crystal	symmetry	system	theory	remark	result	observed
wurtzite ZnO doped with 8.33% Ca on the cation sites	-	(0001) film at +1% biaxial strain, one quasi-random Zn44Ca4O48 cell	r²SCAN+rVV10	not checked against measurements	unit-cell edge length a 3.304 angstrom; lattice constant c 5.142 angstrom	-
oxygen-deficient Pb-doped rutile TiO₂ (1 Ti-site Pb and 1 O vacancy in 16 f.u.)	-	lowest arrangement found, stress-free, space group Cm, the ideal rutile cell's axes a ≤ b	DFT-LDA	not checked against measurements; the rutile cell is partly reconstructed; the rutile cell can't hold a distortion that may lower it	unit-cell edge length a 4.588 angstrom; b-axis length 4.588 angstrom; lattice parameter c 2.931 angstrom; volume per formula unit 30.85 Å³; maximum deviation of the cell angles from 90° 1.0 degrees	-
wurtzite Al0.67Sc0.33N with Y on 16.7% of the cation sites	-	(0001) film at -3% biaxial strain, one quasi-random Al24Sc16Y8N48 cell	DFT-LDA	not checked against measurements	unit-cell edge length a 3.290 angstrom; lattice constant c 5.131 angstrom	-
wurtzite Al₀.₇₅Sc₀.₂₅N doped with 8.33% Ga on the cation sites	-	(0001) film at +3% biaxial strain, one quasi-random Al32Sc12Ga4N48 cell	DFT (PBEsol)	not checked against measurements	unit-cell edge length a 3.326 angstrom; lattice constant c 4.835 angstrom	-
polar orthorhombic (Pca21) ZrO2 with Ge on 6.25% of the cation sites	-	(111) film at +2% biaxial strain, one quasi-random Zr30Ge2O64 cell	r²SCAN+rVV10	not checked against measurements; the polar phase is strongly distorted	unit-cell edge length a 5.346 angstrom; b-axis lattice constant 5.074 angstrom; lattice constant c 5.088 angstrom	-
perovskite-type AgNbO₃	-	stress-free, space group P21/c, pseudocubic axes a ≤ b ≤ c	DFT (PBEsol)	-	unit-cell edge length a 3.898 angstrom; b-axis length 3.898 angstrom; lattice parameter c 3.955 angstrom; volume per formula unit 60.05 Å³	-
Ce-doped polar orthorhombic HfO₂ (Pca2₁) with Ce on 3.12% of cation sites	-	stress-free, one quasi-random Hf31CeO64 cell	r²SCAN+rVV10	-	unit-cell edge length a 5.241 angstrom; b-axis lattice constant 5.032 angstrom; lattice constant c 5.058 angstrom	-
zb-Al₀.₇₅Sc₀.₂₅N:B with B on 12.5% of cation sites	-	stress-free, one quasi-random Al30Sc12B6N48 cell	DFT (r2SCAN)	not checked against measurements	unit-cell edge length a 4.433 angstrom	-
(110)-oriented SrTiO₃/CaHfO₃ perovskite superlattice	-	1 and 1 cation planes in turn, stress-free, space group Ccc2, pseudocubic axes a ≤ b	DFT-LDA	not checked against measurements	unit-cell edge length a 3.882 angstrom; b-axis length 3.882 angstrom; lattice parameter c 3.988 angstrom; volume per formula unit 60.08 Å³; average bond angle at the anions bridging octahedra 153.0 degrees; maximum deviation of the cell angles from 90° 0.1 degrees	-
Hf₀.₇₅Zr₀.₂₅O₂:Ga (Pca2₁, 6.25% cation-site substitution, 1.56% of O sites vacant for charge balance)	-	stress-free, one quasi-random Hf23Zr7Ga2O63 cell	r²SCAN+rVV10	not checked against measurements	unit-cell edge length a 5.236 angstrom; b-axis lattice constant 5.015 angstrom; lattice constant c 5.050 angstrom	-
AlN with 25% cation-site Sc doping in the layered-hexagonal (h-BN-type) phase, layers held planar	-	clamped to the wurtzite phase's (0001) plane at 0% biaxial strain, one quasi-random Al36Sc12N48 cell	DFT (r2SCAN)	not checked against measurements	unit-cell edge length a 3.223 angstrom; lattice constant c 4.480 angstrom	-
Hf₀.₅Zr₀.₅O₂:Ga (Pca2₁, 18.8% cation-site substitution, 4.69% of O sites vacant for charge balance)	-	stress-free, one quasi-random Hf13Zr13Ga6O61 cell	DFT (PBEsol)	not checked against measurements	unit-cell edge length a 5.211 angstrom; b-axis lattice constant 5.008 angstrom; lattice constant c 5.054 angstrom	-
Heusler Au₂InSc	-	-	DFT (r2SCAN)	-	lattice parameter along the a axis 6.739 angstrom	a = 6.692 Å
wurtzite ZnO co-doped with Li (25% of cation sites) and Al (25% of cation sites)	-	stress-free, one quasi-random Zn24Li12Al12O48 cell	DFT-LDA	not checked against measurements	unit-cell edge length a 3.123 angstrom; lattice constant c 4.989 angstrom	-
ZrCo3B2	P6/mmm	-	DFT (r2SCAN)	the lattice has imaginary phonons at 295 K in one or more functionals	lattice parameter along the a axis 4.8281 angstrom; lattice parameter c 3.0142 angstrom	a = 4.863, c = 3.043 Å (diffraction)
rock salt Ga0.75Sc0.25N with Gd on 12.5% of the cation sites	-	stress-free, one quasi-random Ga30Sc12Gd6N48 cell	DFT (PBEsol)	not checked against measurements	unit-cell edge length a 4.443 angstrom	-
AlN (wurtzite, overall cation-site occupancy: Mg 25%, Zr 25%, adjacent basal planes filled with dopants in turn)	-	stress-free, Al24Mg12Zr12N48 cell	hybrid DFT (HSE06)	not checked against measurements	unit-cell edge length a 3.277 angstrom; lattice constant c 5.240 angstrom	-
zinc blende GaN with Zr on 18.8% of the cation sites and compensating vacancies on 6.25% of the cation sites	-	stress-free, one quasi-random Ga36Zr9N48 cell	DFT (r2SCAN)	not checked against measurements	unit-cell edge length a 4.571 angstrom	-
wurtzite AlN co-doped with Zn (25% of cation sites) and Sn (25% of cation sites)	-	stress-free, one quasi-random Al24Zn12Sn12N48 cell	hybrid DFT (HSE06)	not checked against measurements	unit-cell edge length a 3.241 angstrom; lattice constant c 5.220 angstrom	-
layered hexagonal phase of AlN containing zinc at 25% and silicon at 25% of the cation sites, constrained to stay flat	-	stress-free, one quasi-random Al24Zn12Si12N48 cell	DFT-LDA	not checked against measurements	unit-cell edge length a 3.252 angstrom; lattice constant c 4.225 angstrom	-
wurtzite AlN in which Ti replaces 4.17% of the cations and C replaces 4.17% of the anions	-	stress-free, one quasi-random Al46Ti2C2N46 cell	DFT (PBEsol)	not checked against measurements	unit-cell edge length a 3.131 angstrom; lattice constant c 4.980 angstrom	-
zinc blende Al0.67Sc0.33N with Be on 4.17% of the cation sites and O on 4.17% of the anion sites	-	stress-free, one quasi-random Al30Sc16Be2N46O2 cell	r²SCAN+rVV10	not checked against measurements	unit-cell edge length a 4.519 angstrom	-
wurtzite ZnO doped with 50% Cd on the cation sites	-	stress-free, one quasi-random Zn24Cd24O48 cell	r²SCAN+rVV10	not checked against measurements	unit-cell edge length a 3.419 angstrom; lattice constant c 5.404 angstrom	-
(112̄0) 180° domain wall in R3c LiNb₀.₇₅₀Ta₀.₂₅₀O₃	-	the Y wall, one random arrangement of 220 sites	r²SCAN+rVV10	-	cell length a (monodomain) 5.116 angstrom; c-axis lattice constant of the single-domain state 13.818 angstrom	-
rock salt GaN with Zr on 12.5% of the cation sites and compensating vacancies on 4.17% of the cation sites	-	stress-free, one quasi-random Ga40Zr6N48 cell	DFT (r2SCAN)	not checked against measurements	unit-cell edge length a 4.291 angstrom	-
layered hexagonal phase of GaN containing zinc at 16.7% and hafnium at 16.7% of the cation sites, constrained to stay flat	-	stress-free, one quasi-random Ga32Zn8Hf8N48 cell	r²SCAN+rVV10	not checked against measurements	unit-cell edge length a 3.391 angstrom; lattice constant c 4.676 angstrom	-
orthorhombic CaPbPd	Pnma	axes b < a < c	DFT (r2SCAN)	-	lattice parameter along the a axis 7.373 angstrom; cell length b 4.727 angstrom; lattice parameter c 8.198 angstrom	a = 7.306, b = 4.658, c = 8.226 Å (powder X-ray diffraction, on the paper's own axes)
half-Heusler AuMgSn	-	-	DFT (r2SCAN)	-	lattice parameter along the a axis 6.439 angstrom	a = 6.41 Å (diffraction)
wurtzite GaN doped with 4.17% Er on the cation sites	-	stress-free, one quasi-random Ga46Er2N48 cell	DFT (r2SCAN)	not checked against measurements	unit-cell edge length a 3.208 angstrom; lattice constant c 5.208 angstrom	-
zinc blende GaN doped with Ti on 12.5% of cation sites, charge-compensated by cation vacancies on 4.17% of cation sites	-	stress-free, one quasi-random Ga40Ti6N48 cell	DFT (PBEsol)	not checked against measurements	unit-cell edge length a 4.511 angstrom	-
Ti2CdC	P63/mmc	-	DFT (r2SCAN)	-	lattice parameter along the a axis 3.087 angstrom; lattice parameter c 14.460 angstrom	a = 3.1, c = 14.41 Å (MAX phase)
zinc blende Zn₀.₆₇Mg₀.₃₃O doped with Ga on 12.5% of cation sites, charge-compensated by cation vacancies on 6.25% of cation sites	-	stress-free, one quasi-random Zn23Mg16Ga6O48 cell	DFT (PBEsol)	not checked against measurements	unit-cell edge length a 4.552 angstrom	-